revPBE gives a sheet of MoSe2 (+0.5% biaxial strain in its plane) a VBM depth below vacuum of 5.38 eV.
PET-MAD-S 1.6 (machine-learned potential) gives the lithium yttrium silver phosphide LiYAgP2 (Pmmm, no. 47) (uniaxially strained by +2% along [010], zero transverse strain) (remark: doubtful: it relaxed to a cell whose proportions differ from the given one's by over 8%) an elastic strain energy of 3.269 meV/atom and a uniaxial tensile stress (negative in compression) of 2.865 GPa.
MACE-MPA-0 (machine-learned potential) predicts that Zr3SiGe2O12 (P2, no. 3) has an E_form of -2.70 eV atom⁻¹.
WC predicts that CsCl-type ZrRu (pressure: 8 GPa) has an average volume per atom of 16.3 A^3/atom. In the lab, ZrRu (Pm-3m) at ambient pressure shows a volume of 17.16 Å³/atom (diffraction).
GFN1-xTB (tight binding) gives InGa3O6 (R3) (+1.2% uniaxial strain along [0001]) a uniaxial tensile stress (negative in compression) of 1.724 GPa.
r2SCANh predicts that vacancy-ordered double perovskite cesium hexachlorostannate (+2.4% biaxial strain parallel to (001), zero out-of-plane strain) has a computed smallest direct gap of 4.011 eV. As measured, unstrained Cs2SnCl6 (vacancy-ordered double perovskite, Fm-3m) has a band gap of 3.9 eV.
PBE gives Hf2VCN2 (Immm, no. 71) (-1.2% (001) biaxial strain) (remark: doubtful) a longest N bond length in the first coordination shell of 2.272 Å and a strain perpendicular to the (001) plane of 0.893 %.
rev-vdW-DF2 gives CuGaO2 (copper gallium oxide) (Cmc21, no. 36) (+1.5% (001) biaxial strain) an a of 3.273 Å, a unit cell dimension b of 5.671 Å, a lattice constant c of 10.50 Å, a calculated density of 5.631 g/cc, a mean NN distance of 1.915 Å and a shortest O–X distance (X in the first shell) of 1.842 Å. In experiments on unstrained CuGaO2 (R-3m), the density is 6.034 g/cm³ (X-ray).